Computed values

| compound | space group | system | theory | remark | result | experiment |
|---|---|---|---|---|---|---|
| ζ-V₄C₃ | - | - | HSE12+SOC | - | average DOS within approximately ±0.2 eV of the Fermi level 0.289 states/eV per atom | - |
| CO2 | P42/mnm | started as P42/mnm | r2SCAN+D3(BJ) | - | average volume per atom 14.0 Å³/atom | CO2 (Pa-3): volume 14.82 Å³/atom (150 K, diffraction) |
| NbWS₄ | R3m, rhombohedral | - | rev-vdW-DF2 | - | average volume per atom 18.4 Å³/atom | - |
| NaPuCO5 | P63/mmc | - | PBEsol | - | enthalpy of formation -2.26 eV per atom | - |
| RbTl₂TaSe₄ | I-42m, tetragonal | - | r²SCAN | without LO-TO splitting | top zone-centre optical mode 273 cm^-1 | - |
| HgZn₆Se₇ | R3m, rhombohedral | - | PBEsol | without LO-TO splitting | top zone-centre optical mode 240 cm^-1 | - |
| AlBi₂Se₄ | R-3m, rhombohedral | - | HSE06 | - | calculated band gap Eg 0.00 eV | - |
| MgB₄ | Pnma, orthorhombic | +2.4% biaxial strain in the (001) plane | r2SCANh | - | calculated band gap Eg 0.68 eV | - |
| Zn8Sn | I4/mmm | on the lattice of Cu8Sn | PBEsol | - | average DOS within approximately ±0.2 eV of the Fermi level 0.254 states/eV per atom | - |
| CV2 | Pbcn | at 2.5 GPa | PBEsol | - | average volume per atom 10.5 Å³/atom | CV2 (Pbcn) at ambient pressure: volume 10.99 Å³/atom (diffraction) |
| Pt₂AgNiSi₄ | Pm, monoclinic | +3% biaxial strain in the (001) plane, other dimensions held | r²SCAN | - | mean nearest-neighbour (NN) spacing 2.408 angstrom; shortest bond length from Ni to its first coordination sphere 2.383 angstrom; distance from Ni to its farthest first-shell neighbor 3.028 angstrom | - |
| V4Re | I4/m | on the lattice of Ta4Re | r²SCAN | - | average DOS within approximately ±0.2 eV of the Fermi level 1.456 states/eV per atom | - |
| spinel MgNi₂O₄ | - | - | r²SCAN | - | average volume per atom 9.9 Å³/atom | - |
| Zr4P3O | Cmmm | - | SOGGA | - | average DOS within approximately ±0.2 eV of the Fermi level 0.506 states/eV per atom | - |
| NbWCo₄ | F-43m, cubic | - | MACE-MPA-0 (machine-learned potential) | without LO-TO splitting | top zone-centre optical mode 325 cm^-1 | - |
| Pb4H6Cl10Si4 | P-1 | at 3 GPa | r2SCAN+D3(BJ) | - | calculated band gap Eg 1.91 eV | - |
| PtS2 | P63mc | - | QSGW | - | calculated band gap Eg 1.66 eV | PtS2 (P-3m1): band gap 0.95 eV |
| C₁₂H₁₈Cd₂Cl₄N₆Se₂ | P-1, triclinic | - | PBEsol+D3 | - | calculated band gap Eg 2.62 eV | - |
| SnGe₄SiN₈ | Pm, monoclinic | +3.6% shear strain between [100] and [010] | mBJ | - | calculated smallest direct gap 3.226 eV | - |
| FeIr4Mg3 | P4/mmm | - | PBEsol | - | magnetic moment per atom 0.38 μ_B/atom | - |
| Zn₄TeSSe₂ | P1, triclinic | - | PBEsol | - | effective mass of electrons 0.11 mₑ | - |
| FeNi5 | P-62m | - | PBEsol | - | calculated density 9.202 g/cm3; mean nearest-neighbour (NN) spacing 2.452 angstrom; unit cell dimension a 4.265 angstrom; c lattice constant 4.001 angstrom; avg. NN distance at the Fe site (12 neighbors) 2.463 angstrom | - |
| InGaMgO₄ | R3m, rhombohedral | - | revTPSS | - | calculated band gap Eg 2.06 eV | - |
| MoRu₅ | Cmmm, orthorhombic | +1% biaxial strain in the (001) plane | PET-OMat-S (machine-learned potential) | - | energy relative to the unstrained structure 3.160 meV atom⁻¹; ⟨σ∥⟩ (tension positive) 3.554 GPa | - |